Simulation summary

According to GW (G₀W₀@LDA), rock-salt aluminum nitride (-3% biaxial strain in the (001) plane, other dimensions held) has a calculated smallest direct gap of 7.846 eV. Measurements on AlN (F-43m) find a smallest direct gap of 5.93 eV (film, spectroscopic ellipsometry).

According to GGA-PBEsol, Ni<sub>5</sub>Y (P6/mmm, #191) (+1% biaxial strain in the (0001) plane) has a volume of 13.2 Å³ per atom. In experiments on unstrained Ni5Y (P6/mmm), the volume is 13.65 Å³/atom (diffraction).

According to r²SCAN, AuPdSn<sub>8</sub> (C222, #21) (-3% biaxial strain in the (100) plane) has a volume of 24.1 Å³ per atom.

At the r2SCAN+rVV10 level, Ni<sub>3</sub>RuSi<sub>8</sub> (C2/m, #12) shows a calculated band gap of 0.00 eV.